Computed values

La5InSn2 in I4/mcm, tetragonal was studied in r2SCAN, where its nearest-neighbour spacing d(Sn–Sn) equals 3.16 angstrom, its d_NN(La–Sn) equals 3.27 angstrom and its d_NN(La–In) equals 3.51 angstrom. Y4Pd3Ge in Pmm2, orthorhombic was studied in r2SCAN, where its d_NN(Pd–Ge) equals 2.79 angstrom, its nearest-neighbour spacing d(Pd–Pd) equals 2.82 angstrom, its d_NN(Y–Pd) equals 2.95 angstrom and its d_NN(Y–Ge) equals 2.98 angstrom. Ba2LaTaO6 in C2/m, monoclinic was studied in HSE06, where its theoretical minimum direct band gap equals 5.21 eV, its theoretical electronic band gap E_g with SOC included equals 5.08 eV and its theoretical minimum direct band gap with spin-orbit coupling equals 5.21 eV. Ta4VS8 in P63/mmc, hexagonal was studied in r2SCAN, where its EFG tensor eigenvalue V_zz for V equals 2.04 ×10²¹ V/m², its asymmetry parameter η of the V EFG tensor equals 0.00, its magnitude of e²qQ/h at the V site equals 2.57 MHz and its V NQR frequency ν_NQR (highest line) equals 0.551 MHz. Within r2SCAN, SrPdAl3 in I4mm, tetragonal is found to have a bulk modulus B of 74 GPa. Within r2SCAN+rVV10, Rb5AuSb2 in R-3m, rhombohedral is found to have an energy above the convex hull of 0.0 meV per atom, a cohesive energy of 2.26 eV/atom, a density ρ of 4.53 g/cm³ and a spin-orbit-corrected formation energy per atom of -0.567 eV/atom. Within HSE06, Sr4Sn3O10 in I4/mmm, tetragonal is found to have a theoretical minimum direct band gap of 4.10 eV, a theoretical electronic band gap E_g with SOC included of 3.62 eV and a theoretical minimum direct band gap with spin-orbit coupling of 4.09 eV. Within r2SCAN+U, ZnMoF6 in C2/m is found to have a d_NN(Mo–F) of 1.94 angstrom and a d_NN(Zn–F) of 1.97 angstrom. TlMnPdCl6 in P1, triclinic was studied in HSE06, where its theoretical minimum direct band gap equals 1.67 eV. SnSeS in C2/m, monoclinic was studied in r2SCAN+rVV10, where its theoretical VBM–CBM gap equals 0.77 eV. Experiment gives SnSeS (alloy, P-3m1) a band gap of 1.59 eV (nanostructure, diffuse reflectance). Within r2SCAN, Li2BaIn2Sn2 in R-3m, rhombohedral is found to have a maximum ρλ over the transport axes of 188 ×10⁻¹⁶ Ω m². Within r2SCAN, Zr4Os2C in Fd-3m, cubic is found to have a shear modulus G of 84.9 GPa, an E of 222 GPa, a Poisson's ratio (μ) of 0.31, a density ρ of 10.4 g/cm³, a bulk modulus of 194 GPa and an elastic anisotropy (universal index) of 0.01. Within r2SCAN, Y2CoZn in P4/mmm, tetragonal is found to have an ε″ (interband, 0.5 eV) of 43, an ε″ (interband, 0.75 eV) of 44, an ε″ (interband, 1 eV) of 24, an ε″ (interband, 1.25 eV) of 19, an ε″ (interband, 1.5 eV) of 13 and an ε″ (interband, 2 eV) of 13. The 119Sn Mössbauer effect in In3SnI5 in C2/c, monoclinic was studied in r2SCAN+rVV10, where its δ(Sn) relative to CaSnO3 or SnO2 equals 3.90 mm/s, its tin quadrupole splitting Δ equals 0.16 mm/s, its EFG tensor eigenvalue V_zz for Sn equals -1.74 ×10²¹ V/m² and its asymmetry parameter η of the Sn EFG tensor equals 0.81. Within r2SCAN, Co2NiInN in P4/mmm, tetragonal is found to have an intraband plasma frequency of 2.53 eV, an rms Fermi velocity ⟨v_F²⟩^(1/2) of 2.54 ×10⁵ m/s, a figure of merit ρ_0λ of 23.5 ×10⁻¹⁶ Ω m², a lowest Drude plasma frequency of 2.45 eV, a largest intraband plasma frequency of 2.57 eV and a resistivity × MFP along the best axis of 22.3 ×10⁻¹⁶ Ω m². Within r2SCAN+rVV10, Y6Ge2SbTe3 in C2/m, monoclinic is found to have a Te 5p projected DOS at the Fermi level (states/eV per Te atom) of 0.044.